Formula	Symmetry	Method	Theoretical band gap [eV]	experiment
Ruddlesden-Popper Sr2TiO4	I4/mmm	BLYP	1.96	band gap = 3.46 eV (K2MgF4-type layered perovskite, powder, diffuse reflectance spectroscopy)
thenardite (sodium sulphate)	-	r²SCAN+rVV10	5.93	-
RbAg2SbS4	P3_221, No. 154	HSEsol	1.75	-
Cs2W3O9(TeO3)	P6_3, No. 173	HSE06+D3	4.08	-